Calculated properties

Task: estimate the HSE06 result for ScTeSe in P1.
Answer: volume 24.2 Å³/atom

Q: What does PET-OMat-S (machine-learned potential) give for MgZrAuZn in F-43m?
A: The lowest optical phonon at the zone centre (negative if imaginary) is 98.01 cm⁻¹.

Task: estimate the r2SCAN result for Pt4AgTiCu4 in Pmmm (-1.5% biaxial strain in the (100) plane).
Answer: lattice constant a 2.880 Å, lattice constant b 3.514 Å, lattice constant c 13.70 Å, density 14.26 g/cm³, mean distance to the nearest neighbour 2.639 Å and shortest distance from Pt to its first shell of neighbours 2.620 Å

Task: estimate the PBEsol result for SrRuIrSi2 in I-4m2 (remark: without LO-TO splitting).
Answer: top optical phonon 385 cm-1

Task: estimate the PBEsol result for V2MoRu in P4/mmm.
Answer: elastic constant C13 157.0 GPa, elastic constant C33 472.6 GPa, elastic constant C44 98.31 GPa, Poisson's ratio (Hill average) 0.300, longitudinal speed of sound in a polycrystal 6.797 km/s and transverse speed of sound in a polycrystal 3.631 km/s

Q: What does PET-OMAD-S (machine-learned potential) give for SrAu2As2 in I4/mmm?
A: The elastic constant C44 is 7.60 GPa, the Poisson's ratio (Hill average) is 0.419, the longitudinal speed of sound in a polycrystal is 3.109 km/s, the transverse speed of sound in a polycrystal is 1.161 km/s and the elastic Debye temperature is 140.8 K.

Task: estimate the rVV10 result for As4Se3Te3 in Cm (-1% equibiaxial strain in (100)) (remark: without LO-TO splitting).
Answer: top optical phonon 215 cm-1

Task: estimate the PBEsol result for HfRuCoZn in F-43m.
Answer: volume 14.0 Å³/atom

Task: estimate the PBEsol result for Ba2InAlO5 in Imma.
Answer: volume 15.1 Å³/atom
As measured, Ba2InAlO5 (P63/mmc) has a volume of 15.78 Å³/atom (diffraction).

Q: What does AM05 give for Cd3HgSb4As4 in R3m?
A: The volume is 24.6 Å³/atom.

Q: What does rVV10 give for ZnGa2SiO6 in P-3m1?
A: The lowest optical phonon at the zone centre (negative if imaginary) is 45.17 cm⁻¹.

Task: estimate the MS-B86bl result for Mg2RuPtCu4 in I4/mmm.
Answer: volume 13.5 Å³/atom

Q: What does r2SCAN give for MoPt5 in Cmmm (at the lattice parameters of FePt5) (remark: without LO-TO splitting)?
A: The top optical phonon is 207 cm-1.

Q: What does PBEsol give for ScGaIn2S6 in Pm?
A: The lowest optical phonon at the zone centre (negative if imaginary) is 45.58 cm⁻¹, the mean electronic relative permittivity is 6.469 and the long-wavelength refractive index (mean over directions) is 2.543.

Q: What does HSE06 give for Ti2AgAl3 in Cmmm (+1.5% equibiaxial strain in (010))?
A: The calculated band gap is 0.00 eV.

Q: What does r2SCAN give for LaAgMg4In in P4/mmm?
A: The energy of formation is -0.23 eV/atom.

Q: What does HISS give for Rb2MgCl2Br2 in I4/mmm?
A: The volume is 30.8 Å³/atom.

Task: estimate the r2SCAN result for AgPd in P3m1.
Answer: density of states within about 0.2 eV of the Fermi level 0.672 states/eV per atom, mean Fermi velocity 4.687 10⁵ m/s, Drude plasma energy (mean over directions) 5.806 eV, Drude plasma energy (in the basal plane) 6.074 eV, Drude plasma energy (along c) 5.228 eV and resistivity times mean free path, ρλ (mean over directions) 9.468 10⁻¹⁶ Ω m²

Q: What does HSE06 give for Zr2V2W3 in R-3m?
A: The density of states within about 0.2 eV of the Fermi level is 0.758 states/eV per atom.

Q: What does HSE06 give for Cu2SiS3 in Cmc21 (+2.25% biaxial strain in the (010) plane)?
A: The calculated band gap is 2.30 eV.
Experiment gives unstrained Cu2SiS3 (phase not stated) a band gap of 2.56 eV.

Q: What does PET-MAD-S 1.6 (machine-learned potential) give for VPdAl2 in P4/mmm?
A: The lowest optical phonon at the zone centre (negative if imaginary) is 134.8 cm⁻¹.

Task: estimate the MACE-MPA-0+D3(BJ) (machine-learned potential) result for Hf2SnS4Se2 in P-3m1.
Answer: energy of formation -1.25 eV/atom

Task: estimate the HSE06 result for Y2ZnSi in Amm2 (remark: without LO-TO splitting).
Answer: top optical phonon 282 cm-1

Q: What does PET-OMat-S (machine-learned potential) give for InAl4Sb5 in Imm2?
A: The shear modulus (Hill average) is 25.32 GPa, the Young's modulus (Hill average) is 63.99 GPa, the Poisson's ratio (Hill average) is 0.264, the Vickers hardness (empirical estimate) is 3.823 GPa, the longitudinal speed of sound in a polycrystal is 4.234 km/s and the transverse speed of sound in a polycrystal is 2.398 km/s.